Task: estimate the r²SCAN+U result for Y2NiHfO6 (P21/c).
Answer: G 77 GPa and modulus of elasticity 202 GPa

Task: estimate the DFT-r2SCAN result for a neutral N vacancy in orthorhombic ZnGeN2 (Pna21).
Answer: net magnetic moment of the vacancy supercell relative to the pristine supercell 1 μB

Q: What does r²SCAN with independent particles and HSE06's gap, where absorption reaches 1 per μm give for Al₃Y₄Sr₄Ba₄SiO₁₇N₂F (No. 8) (gap: HSE06, wavelength: 589, thickness: 500) (remark: 0.74 eV above the gap)?
A: The threshold energy hν for an absorption coefficient of 1 per micron is 4.60 eV.

Task: estimate the DFT-r2SCAN result for BiRu₂NbZr₄Ba (No. 129).
Answer: bulk modulus K 55 GPa

Task: estimate the HSEsol result for Ga₁₅CdAs₁₅Po (No. 8).
Answer: density 5.61 g/cc and decomposition energy ΔEd (compound minus competing phases) 53 meV/atom

Q: What does r²SCAN+rVV10 give for the (001) surface of CaMgSnS4 (P4122)?
A: The surface energy is 0.6 J m⁻².

Task: estimate the DFT-r2SCAN result for CsGdO2 (P63/mmc).
Answer: largest atom-resolved magnetic moment 6.87 μB, μ0M 0.00 T and ferromagnetic stabilization energy relative to the lowest competing magnetic order -4 meV per magnetic atom

Q: What does DFT-r2SCAN give for the (010) surface of CoNi2 (Cmcm)?
A: The work function Φ is 4.8 eV.

Q: What does DFT-r2SCAN give for Pt₂CoLi (No. 123)?
A: The G is 61 GPa and the modulus of elasticity is 155 GPa.

Task: estimate the DFT-r2SCAN result for Cr₂FeS₄ (No. 12) (remark: the magnetic order is undecided).
Answer: largest atom-resolved magnetic moment 3.35 μB, μ0M 0.20 T and ferromagnetic stabilization energy relative to the lowest competing magnetic order -66 meV per magnetic atom
When Cr2FeS4 (Fd-3m) is measured, the ordered moment is 4.2 μB (powder, for Fe, neutron diffraction). When Cr2FeS4 (normal spinel, Fd-3m) is measured, the saturation moment per atom is 0.2686 μB (single crystal, 4.2 K, SQUID magnetometry).

Task: estimate the DFT-PBEsol result for the (101) face of RuNiLa (No. 74) (ISPIN = 1).
Answer: work function Φ 2.6 eV

Q: What does r²SCAN+rVV10 give for TiHgK₂Te₄ (No. 121)?
A: The bulk modulus K is 23 GPa.

Task: estimate the DFT-r2SCAN result for the (001) face of Ti₄CaSiN₃ (No. 51).
Answer: surface energy 0.3 J m⁻²

Task: estimate the DFT-r2SCAN result for Nb3MoN6 (P21/m).
Answer: volume 10 Å3/atom

Task: estimate the r²SCAN+rVV10 result for the (314̄2) face of Sc₆AuLiI₁₂ (No. 148) (remark: may be polar).
Answer: surface energy 0.3 J m⁻²

Task: estimate the DFT-r2SCAN result for Pt₂Dy₂O₇ (No. 4).
Answer: G 64 GPa and modulus of elasticity 172 GPa

Task: estimate the r²SCAN+D4 result for the (0001) surface of PtTe (P-3m1).
Answer: surface energy 0.2 J m⁻²

Task: estimate the DFT-r2SCAN result for AlIr (No. 198).
Answer: total magnetic moment per atom 0.0 Bohr magnetons per atom

Q: What does DFT-r2SCAN give for Al₃ZrY₅Si₆ (No. 65)?
A: The volume is 20 Å3/atom.

Task: estimate the DFT-r2SCAN result for CuZnAl (F-43m).
Answer: bulk modulus K 98 GPa

Q: What does DFT-HSE06 give for BaSn2O5 (Cmcm)?
A: The formation energy is -1.9 eV per atom.

Task: estimate the r²SCAN+rVV10 result for perovskite SrHfS3 (Pnma).
Answer: bulk modulus K 81 GPa

Q: What does DFT-r2SCAN give for Lu₂Sr₃Si₃O₁₂ (No. 230)?
A: The G is 71 GPa and the modulus of elasticity is 179 GPa.

Q: What does r²SCAN+rVV10 give for CuY₅Te₄ (No. 87)?
A: The volume is 28 Å3/atom.

Task: estimate the DFT-r2SCAN result for Zn₂CuNi (No. 225).
Answer: volume 12 Å3/atom

Q: What does DFT-r2SCAN give for InBe₃₁Te₃₂ (No. 215)?
A: The volume is 23 Å3/atom.

Q: What does HSE06 with spin-orbit coupling give for Al₃GaSb₂As₂ (No. 115)?
A: The minimum direct gap minus fundamental gap from HSE06 with spin-orbit coupling is 0.02 eV and the Eg(HSE06) − Eg(HSE06+SOC) is 0.22 eV.

Q: What does DFT-r2SCAN give for AgScZrTiTe6 (P312)?
A: The volume is 29 Å3/atom.

Q: What does DFT-r2SCAN give for V_{As}⁰ in CuBa₄AsS₃ (No. 194) (As-rich)?
A: The E_f is 4.0 eV.

Task: estimate the DFT-r2SCAN result for Al₅Mg₃BiTe₉ (No. 1).
Answer: density 4.38 g/cc, decomposition energy ΔEd (compound minus competing phases) 33 meV/atom and cohesive energy Ec 3.19 eV per atom

Task: estimate the DFT-PBEsol result for Zr₃Hf₆CsN₁₂ (No. 157).
Answer: total magnetic moment per atom 0.0 Bohr magnetons per atom

Q: What does DFT-HSE06 give for BeLiB₅As (No. 64)?
A: The calculated direct band gap is 3.21 eV.